Task: estimate the DFT-r2SCAN result for Ca2AuZn3Ge4 (P-4m2, No. 115).
Answer: field gradient Vzz (Ca) 0.64 ×10²¹ V/m², field gradient's asymmetry (Ca) 0.18, quadrupole coupling size (Ca) 0.632 MHz and highest NQR line (Ca) 0.135 MHz

Task: estimate the DFT-r2SCAN result for ScPSe (Pnma, No. 62).
Answer: plasma frequency 0.47 eV, rms Fermi velocity 2.10 ×10⁵ m/s, resistivity times mean free path 500 ×10⁻¹⁶ Ω m², lowest plasma frequency 0.30 eV, highest plasma frequency 0.55 eV and resistivity times mean free path along best axis 385 ×10⁻¹⁶ Ω m²

Q: What does DFT-HSE06 give for farringtonite (Mg3(PO4)2)?
A: The theoretical band gap is 7.13 eV.

Q: What does DFT-HSE06 give for Ta3SBr7 (Cm, No. 8)?
A: The theoretical band gap is 1.58 eV.

Task: estimate the DFT-r2SCAN result for La12Ru6Bi (Im-3, No. 204).
Answer: states at the Fermi level per eV per atom of its element (La 5d) 0.87, states at the Fermi level per eV per atom of its element (La 4f) 0.091, states at the Fermi level per eV per atom of its element (Ru 4d) 0.66, states at the Fermi level per eV per atom of its element (Bi 6s) 0.018 and states at the Fermi level per eV per atom of its element (Bi 6p) 0.56

Task: estimate the DFT-r2SCAN result for MgNiSi (Pnma).
Answer: colour CIELAB (L*) 77, colour CIELAB (a*) 3, colour CIELAB (b*) 10 and colour CIELAB (C*) 11

Task: estimate the DFT-r2SCAN result for Ti2Co2Zn (P4/mbm, No. 127).
Answer: formation energy -0.22 eV per atom

Task: estimate the DFT-r2SCAN result for Cu3Au-type HfPt3.
Answer: interband ε2 (3 eV) 32 and interband ε2 (5 eV) 9.9

Q: What does DFT-r2SCAN give for ScCuAu4Al2 (R-3m, No. 166)?
A: The width of hyperbolic range is 0.00 eV and the mean interband ε2 from 800 to 2500 nm is 49.

Q: What does DFT-r2SCAN give for SmMoO4Br (P-1, No. 2)?
A: The elastic constant (C45) is -0.2 GPa, the elastic constant (C46) is 2.5 GPa and the elastic constant (C56) is 1.4 GPa.

Q: What does r2SCAN+rVV10 give for Pt2InTe3 (P-3m1, No. 164)?
A: The permittivity at 633 nm (ε1) is -0.70 and the permittivity at 633 nm (ε2) is 24.

Q: What does DFT-r2SCAN give for TiAs2 (Pnma)?
A: The absorption of a small sphere in water (400 to 700 nm) is 7.3 μm²/μm³ and the absorption of a small sphere in water (700 to 1350 nm) is 2.9 μm²/μm³.

Task: estimate the DFT-r2SCAN result for Ca2RhCuN (P4/mmm).
Answer: formation energy -0.48 eV per atom

Task: estimate the DFT-r2SCAN result for SrPd4In2 (I4/mcm, No. 140).
Answer: colour CIELAB (L*) 79, colour CIELAB (a*) 0.00, colour CIELAB (b*) 10 and colour CIELAB (C*) 10

When NiV2O6 (P-1) is measured, the Néel temperature is 16.4 K and the Curie-Weiss temperature is 6.8 K (for Ni, from a Curie–Weiss fit, on a polycrystal).
Q: What does r2SCAN+U give for NiV2O6 (C2/m, No. 12)?
A: The Neel temperature is 8.2 K, the mean field temperature is 13 K, the Curie Weiss temperature is 11 K, the magnon bandwidth is 6.1 meV, the fastest magnon speed is 0.49 km/s and the slowest magnon speed is 0.30 km/s.

Task: estimate the r2SCAN+rVV10 result for Cs2KTe3 (Cmcm, No. 63).
Answer: interband ε2 (0.5 eV) 0.47, interband ε2 (0.75 eV) 0.08, interband ε2 (1 eV) 0.03, interband ε2 (1.25 eV) 0.05, interband ε2 (1.5 eV) 0.10 and interband ε2 (2 eV) 0.13

Q: What does DFT-r2SCAN give for Er3FeGe3 (Cmcm) (remark: metallic, and in good metals electrons carry most of the heat)?
A: The bulk over shear modulus is 1.51, the longitudinal sound speed is 4.37 km/s, the transverse sound speed is 2.59 km/s, the mean sound speed is 2.87 km/s, the Debye temperature is 312 K and the minimum lattice thermal conductivity is 0.71 W/(m K).

Task: estimate the DFT-r2SCAN result for Mg2Pd3P (R-3m, No. 166).
Answer: states at the Fermi level 0.50 per eV per atom

Task: estimate the r2SCAN + SOC result for BiPtScO6 (P42nm, No. 102).
Answer: valence spin splitting 15 meV, conduction spin splitting 10 meV and conduction spin splitting coefficient α 0.24 eV Å

Task: estimate the DFT-r2SCAN result for LiTlP2O7 (P21, No. 4).
Answer: electrons per atom (filled shells, Tl 6s) 0.7, band centre from the valence band top (filled shells, Tl 6s) -6.05 eV, electrons per atom (filled shells, Tl 6p) 0.7, band centre from the valence band top (filled shells, Tl 6p) -4.28 eV, electrons per atom (filled shells, P 3p) 1.1 and band centre from the valence band top (filled shells, P 3p) -5.12 eV

Q: What does DFT-r2SCAN give for ZrCr6P4 (P-6m2, No. 187)?
A: The magnetisation is 0.057 T and the spin polarisation at Fermi level is -13 %.

Task: estimate the DFT-r2SCAN result for Ba2ZnSn (Fm-3m, No. 225).
Answer: plasma frequency 0.42 eV and rms Fermi velocity 3.47 ×10⁵ m/s

Q: What does DFT-r2SCAN give for Mn3Sc3S8 (C2/m, No. 12)?
A: The theoretical least direct gap is 0.56 eV.

Task: estimate the DFT-r2SCAN result for YbPdGa2 (Cmcm).
Answer: formation energy -0.77 eV per atom

Task: estimate the DFT-r2SCAN result for Bi5O7(NO3) (P21/c, No. 14).
Answer: r2SCAN gap without the coupling 3.06 eV

Task: estimate the DFT-r2SCAN result for CrMn2SnN (P4/mmm, No. 123).
Answer: net magnetic moment 0.00 μB per atom

Q: What does DFT-r2SCAN give for ZrAsSe (Immm)?
A: The electrons per atom (filled shells, Zr 4d) is 2.9, the electrons per atom (filled shells, As 4s) is 1.6, the band centre from the Fermi level (filled shells, As 4s) is -10.71 eV, the electrons per atom (filled shells, As 4p) is 3.5, the band centre from the Fermi level (filled shells, As 4p) is -2.79 eV and the electrons per atom (filled shells, Se 4p) is 4.5.

Task: estimate the r2SCAN shifted to the HSE06 gap result for Sr2Cu3O5 (Immm, No. 71).
Answer: theoretical onset above band gap 0.52 eV, onset of direct absorption at 10 per μm 3.04 eV, direct absorption at 589 nm 0.00 per μm and efficiency of an ideal solar cell 0.5 μm thick by direct absorption 4.2 %

Task: estimate the r2SCAN shifted to the HSE06 gap result for K2BaMo2O8 (R-3m, No. 166).
Answer: refractive index at long wavelengths 1.84, electronic permittivity 3.40, refractive index at 589 nm 1.88, birefringence at long wavelengths 0.010, birefringence at 589 nm 0.012 and Abbe number 36

Task: estimate the r2SCAN+rVV10 result for SnGe2As4 (P-42m, No. 111).
Answer: mean Bader charge (Sn) 0.70 e, mean Bader charge (Ge) 0.41 e and mean Bader charge (As) -0.38 e

Task: estimate the DFT-HSE06 result for K2LiLuCl6 (Fm-3m).
Answer: theoretical band gap 6.53 eV

Q: What does r2SCAN+rVV10 shifted to the HSE06 gap give for K2Li2CeSe4 (C2/m, No. 12)?
A: The theoretical onset above band gap is 0.38 eV, the onset of direct absorption at 10 per μm is 2.35 eV, the direct absorption at 589 nm is 0.048 per μm and the efficiency of an ideal solar cell 0.5 μm thick by direct absorption is 14.8 %.